Computed values

Crystal & Space group & Functional & V/N [Å³ per atom] & measured \\
\hline
TaZn₃ & #194 & SevenNet-l3i5 (machine-learned potential) & 15.3 & - \\
Nb₃Mo & #69 & PET-OMAD-S (machine-learned potential) & 16.9 & - \\
BaZnCl₄ & #60 & DFT (PBEsol) & 27.7 & volume = 28.37 Å³/atom (diffraction) \\
In₃Te₂ & #12 & MACE-MPA-0 (machine-learned potential) & 32.0 & - \\
PtPdNi2Si2Ge2 & Pm & MACE-MPA-0 (machine-learned potential) & 14.4 & - \\
TiAl₅ & #12 & DFT (r2SCAN) & 16.0 & - \\
SrCuO₂ & #65 & GAM & 14.2 & - \\
Ni10As2Te3Se & Amm2 & rev-vdW-DF2 & 15.8 & - \\